First-principles data

Task: estimate the PBEsol result for body-centered cubic metallic lithium.
Answer: volume 20.4 Å3/atom
In the lab, it shows a volume of 21.61 Å³/atom (293 K, diffraction).

Q: What does EAM (force field) give for hcp elemental iron (space group P6_3/mmc)?
A: The volume is 11.7 Å3/atom.
Experimentally, Fe (Im-3m) has a volume of 11.78 Å³/atom (diffraction).

Q: What does PBEsol give for Pd4TeSe3S4 (space group P1)?
A: The volume is 20.7 Å3/atom.

Task: estimate the r2SCAN result for Pd (palladium).
Answer: volume 15.0 Å3/atom
As measured, it has a volume of 14.71 Å³/atom (diffraction).

Q: What does PBE+D3(BJ) give for NaGeI3 (space group P21/m)?
A: The volume is 36.0 Å3/atom.

Task: estimate the SevenNet-l3i5 (machine-learned potential) result for In4Ga2PAs5 (space group Cm).
Answer: volume 27.1 Å3/atom

Task: estimate the PBEsol result for Sn8Ge4Pb3Si (space group P3m1).
Answer: volume 31.6 Å3/atom

Q: What does PBE give for ordered Mg0.375Cd0.125Hg0.25Zn0.25Te (space group C2)?
A: The volume is 33.9 Å3/atom.

Q: What does revPBE give for TiZrNbN3 (space group Fmm2)?
A: The volume is 11.1 Å3/atom.

Task: estimate the PBE result for HfZr2N3 (space group C2/m).
Answer: volume 12.0 Å3/atom

Task: estimate the r2SCAN result for ordered Mg0.5Zn0.5Hf2N3I (space group I4/mmm).
Answer: volume 15.0 Å3/atom

Q: What does PET-OMAD-S (machine-learned potential) give for ordered Si0.5Ge0.25Sn0.25 (space group R3m)?
A: The volume is 24.0 Å3/atom.